First-principles data

Q: What does GGA-PBEsol give for the point defect Ru_{W} in scheelite-type WBaO4 (25% Ru doping)?
A: The theoretical HOMO-LUMO energy gap ΔEHL is 0.584 eV.

Task: estimate the mBEEF result for a (100)-oriented Ba2Ca2SbBiS surface (I4mm, tetragonal) (10.4 Å slab) (remark: doubtful: it includes the strain energy of another functional's geometry).
Answer: E_surf 0.51 J/m2

Q: What does r2SCAN meta-GGA give for Ir3Ru3Zr2HfSc3 (Imm2, orthorhombic)?
A: The aggregate shear-wave velocity VS is 2.849 km s⁻¹ and the Debye characteristic temperature from elastic data is 368.8 K.

Q: What does PET-OMat-S (machine-learned potential) give for Zn2RhBa (R3m, rhombohedral) (remark: without LO-TO splitting)?
A: The highest-frequency Γ mode without LO–TO splitting is 202 cm^-1.

Q: What does HSE06 hybrid DFT give for a (010)-oriented CuAu5 surface (Amm2, orthorhombic) (7.1 Å slab) (remark: doubtful)?
A: The E_vac − EF is 4.87 eV.

Task: estimate the GGA-PBEsol result for a (110)-oriented SnPdScLi surface (F-43m, cubic) (11.4 Å slab).
Answer: E_surf 1.31 J/m2

Q: What does r2SCAN meta-GGA give for Pt12Cr3Mn (Im-3m, cubic)?
A: The net spin moment is 0.82 μB per atom.

Q: What does r2SCAN meta-GGA give for the neutral point defect v_{O} (next to 2 V) in V2HfSr3O9 (P-3m1, trigonal) (30-site supercell)?
A: The DOS near EF (about ±0.4 eV) is 0.256 states/eV per atom, the electron spin polarization in an energy window around EF is 99.58 %, the total spin magnetic moment of the cell is 6 μB and the maximum local spin moment is 1.230 μB.

Q: What does r2SCAN meta-GGA give for a (100)-oriented SnMgP surface (P4/nmm, tetragonal) (8.8 Å slab) (remark: doubtful)?
A: The DOS near EF (about ±0.2 eV) is 0.294 states/eV per atom.

Task: estimate the GGA-PBEsol result for a (100)-oriented Sn5In2 surface (Immm, orthorhombic) (8.4 Å slab).
Answer: average nearest-neighbour interatomic distance 3.082 angstrom and shortest nearest-neighbor distance 2.947 angstrom

Task: estimate the DFT-LDA result for neutral antisite Ir on the Bi sublattice in Bi1 Ir1 O4 (P-1) (36-atom supercell, referenced to the pure elements) (remark: doubtful: it includes the strain energy of another functional's geometry).
Answer: formation energy E_f 2.99 eV

Experiment gives TiO2 (P42/mnm) a volume of 10.39 Å³/atom (300 K, diffraction).
Q: What does r2SCAN meta-GGA give for rutile TiO2?
A: The average volume per atom is 10.4 A^3/atom.